Simulation summary

DFT (r2SCAN) predicts that rhombohedral O₃SbY in R3m, #160 (at a pressure of 1.5 GPa) has an atomic volume of 17 Å3/atom.
rVV10 predicts that rhombohedral zirconium sulfide (ZrS₂) in R3̄m, #166 has an atomic volume of 23 Å3/atom.
HSE12s+SOC predicts that monoclinic Al₂Cs₂P₂S in C2/m, #12 ((001) plane strained biaxially by -1%) has an atomic volume of 28 Å3/atom.
DFT (PBEsol) gives triclinic Au₂Cl₃HgI in P1, #1 (remark: doubtful: it relaxed to a cell whose proportions differ from the given one's by over 8%) an atomic volume of 29 Å3/atom.
DFT (PBEsol) predicts that rhombohedral Al₄As₃In₃P₄ in R3m, #160 (at a pressure of 2 GPa) has an atomic volume of 23 Å3/atom.
r2SCAN+SOC predicts that hexagonal intermetallic Pt₃Rh in P6₃/mmc, #194 has an atomic volume of 15 Å3/atom.
DFT (PBEsol) predicts that rhombohedral beryllium zinc sulfide (Be₃Zn₂S₅) in R3m, #160 has an atomic volume of 16 Å3/atom.
PET-OMAD-S+D3(BJ) (machine-learned potential) gives cubic Na3PSe4 in I-43m an atomic volume of 22 Å3/atom.
DFT (LDA) predicts that SnCd4Se5 in I-4 has an atomic volume of 29 Å3/atom.
DFT (LDA) gives bcc F₆S (at a pressure of 2 GPa) an atomic volume of 12 Å3/atom. When F6S (C2/m) at ambient pressure is measured, the volume is 12.64 Å³/atom (diffraction).
PET-MAD-S 1.6 (machine-learned potential) predicts that orthorhombic strontium magnesium carbide (SrMgC₄) in Cmmm, #65 has an atomic volume of 17 Å3/atom.
rVV10 gives β-O₅V₂ (+1.2% uniaxial deformation along [100]) an atomic volume of 12 Å3/atom. Measurements on unstrained O5V2 (Pmmn) find a volume of 12.65 Å³/atom (diffraction).
DFT (PBEsol) predicts that tetragonal intermetallic TiCuAl₂ in P4/mmm, #123 has an atomic volume of 14 Å3/atom.
r2SCAN+rVV10 predicts that orthorhombic O in Cmcm, #63 has an atomic volume of 11 Å3/atom.
r2SCAN+rVV10 gives Pb5SnS4Se2 in P-3m1 an atomic volume of 27 Å3/atom.
PET-MAD-S 1.6 (machine-learned potential) predicts that tetragonal lanthanum silver telluride (LaAgTe) in P4/nmm, #129 (-0.75% uniaxial deformation along [100]) has an atomic volume of 30 Å3/atom.